First-principles data

According to r2SCAN, Rh2Pt [P-3m1] has a lattice constant a of 2.722 Å and a lattice constant c of 6.671 Å. At the r2SCAN level, Cd at the Ga position (Cd_Ga) in perovskite GaO3Y [Pnma, #62] (1 in 8) shows a lattice constant a of 5.625 Å, a lattice constant b of 7.593 Å, a lattice constant c of 5.282 Å, a mean distance from the doped site to its 6 nearest neighbours of 2.168 Å and a change in volume per atom of 2.779 %. According to r2SCAN, Be2S4Se3Zn5 [R3m, #160] has a lattice constant a of 3.794 Å and a lattice constant c of 65.33 Å. At the r2SCAN level, AlCoSi [P21/m, #11] shows a lattice constant a of 4.542 Å, a lattice constant b of 3.863 Å and a lattice constant c of 4.834 Å. According to r2SCAN, Zn5S4Te [I-4] has a lattice constant a of 8.743 Å and a lattice constant c of 5.533 Å. At the PBEsol level, a (001) film of NbIr (about 10 Å thick) shows a lattice constant a of 2.820 Å, a lattice constant b of 4.575 Å, a mean distance to the nearest neighbour of 2.680 Å and a height between the outermost atoms of 7.634 Å. At the HSE06 level, CuO2Rb [P21/m, #11] shows a lattice constant a of 4.871 Å, a lattice constant b of 5.409 Å, a lattice constant c of 6.454 Å, a density of 3.817 g/cm³, a mean distance to the nearest neighbour of 2.066 Å and a mean distance from Cu to its 4 nearest neighbours of 1.818 Å. When MgCu2SiSe4 (Pmn21) is measured, a = 7.953, b = 6.797, c = 6.507 Å (293 K, diffraction, on the paper's own axes). At the r2SCAN level, MgCu2SiSe4 [Pmn21] shows a lattice constant a of 7.956 Å, a lattice constant b of 6.782 Å and a lattice constant c of 6.514 Å. At the PBEsol level, Pd at the Ag position (Pd_Ag) in Ag4Al [C2/m, #12] (1 in 24) shows a lattice constant a of 9.027 Å, a lattice constant b of 4.047 Å, a lattice constant c of 6.259 Å, a mean distance from the doped site to its 12 nearest neighbours of 2.813 Å and a change in volume per atom of -0.523 %. At the rVV10 level, Se at the O position (Se_O) (next to 1 Mg and 3 Sn) in ordered Mg1.5Zn0.5SnO3 [Pm, #6] (1 in 24) shows a lattice constant a of 3.769 Å, a lattice constant b of 4.197 Å, a lattice constant c of 10.46 Å, a mean distance from the doped site to its 4 nearest neighbours of 2.670 Å and a change in volume per atom of 3.584 %. At the r2SCAN level, Al at the Zn position (Al_Zn) in AuCsSe2Zn [Cmme, #67] (25% Al) shows a lattice constant a of 6.302 Å, a lattice constant b of 13.70 Å, a lattice constant c of 6.813 Å, a mean distance from the doped site to its 4 nearest neighbours of 2.425 Å and a change in volume per atom of 0.454 %. According to r2SCAN, Ta at the Zr position (Ta_Zr) (14-fold site) in Ga4Zr5 [P63/mcm, #193] (1 in 20) has a lattice constant a of 8.359 Å, a lattice constant c of 5.717 Å, a mean distance from the doped site to its 14 nearest neighbours of 3.096 Å and a change in volume per atom of -1.002 %.